DFT results

DFT (PBEsol) run on ordered ZnS0.5Se0.5 (P3m1, no. 156), -1.2% (0001) biaxial strain finished: atomic volume = 20.5 Å^3/atom
PET-OMAD-S+D3(BJ) (machine-learned potential) run on ordered InAs0.75Sb0.25 (Cm, no. 8), under uniaxial strain of -1.6% in the [100] direction finished: atomic volume = 28.6 Å^3/atom
DFT (PBEsol) run on tetragonal LaVO4, +3% (100) biaxial strain finished: atomic volume = 15.6 Å^3/atom; vs expt.: unstrained LaVO4 (P21/c): volume = 13.91 Å³/atom (diffraction)
SevenNet-0 (machine-learned potential) run on LaYTa2O8 (C2, no. 5), +0.75% (001) biaxial strain finished: atomic volume = 13.5 Å^3/atom
DFT (r2SCAN) run on Pd5NiGe3 (Amm2, no. 38), -1.6% (001) biaxial strain finished: atomic volume = 14.4 Å^3/atom
DFT (PBE) run on NbMoN2 (P-6m2) finished: atomic volume = 10.6 Å^3/atom
MACE-MPA-0 (machine-learned potential) run on AuAgSc2 (Fm-3m, no. 225) finished: atomic volume = 20.1 Å^3/atom
PET-OMAD-S (machine-learned potential) run on MgZnW2O8 (P2), -0.5% uniaxial strain along [001] finished: atomic volume = 10.9 Å^3/atom
DFT (PBEsol) run on ordered Ga0.5Al0.5Sb (P3m1, no. 156), under uniaxial strain of -1.5% in the [11-20] direction finished: atomic volume = 28.7 Å^3/atom
PET-OMat-S+D3(BJ) (machine-learned potential) run on ordered In0.5Ga0.5Se0.5S0.5 (P3m1, no. 156) finished: atomic volume = 25.4 Å^3/atom
MACE-MPA-0 (machine-learned potential) run on LaSi6 (P4/nbm, no. 125) finished: atomic volume = 18.2 Å^3/atom
DFT-LDA run on WGeSiO6 (P2), at 3 GPa finished: atomic volume = 14.0 Å^3/atom
DFT (r2SCAN) run on rocksalt PbTe (Fm-3m, no. 225), under uniaxial strain of +1.2% in the [001] direction finished: atomic volume = 35.1 Å^3/atom; vs expt.: unstrained PbTe (Fm-3m): volume = 33.36 Å³/atom (120 K, diffraction)
PET-OMat-S (machine-learned potential) run on CuCrSnS4 (Imma) finished: atomic volume = 19.2 Å^3/atom
GFN1-xTB (tight binding) run on MoSSe (P-6m2, no. 187), at 3 GPa (remark: doubtful: it relaxed to a cell whose proportions differ from the given one's by over 8%) finished: atomic volume = 18.0 Å^3/atom
DFT (r2SCAN) run on ordered Zr0.75Ti0.25O2 (I-42m, no. 121), +1.5% (001) biaxial strain finished: atomic volume = 11.3 Å^3/atom